WAs (space group Pnma), +3% equibiaxial strain in (001) by LDA => calculated energy band gap 0.00 eV
PdAl2 (space group Fm-3m), at 4 GPa by r2SCAN+D3(BJ)-ATM => mean atomic volume 16.5 Å³/atom
SiGe5N8 (space group Pm) by M06-2X => calculated E_g^dir 7.495 eV
LaSF (space group P4/nmm), +0.5% biaxial strain in the (001) plane by PET-MAD-S 1.6 (machine-learned potential) => mean atomic volume 19.2 Å³/atom [observed: unstrained LaSF (P4/nmm): volume = 19.09 Å³/atom (diffraction)]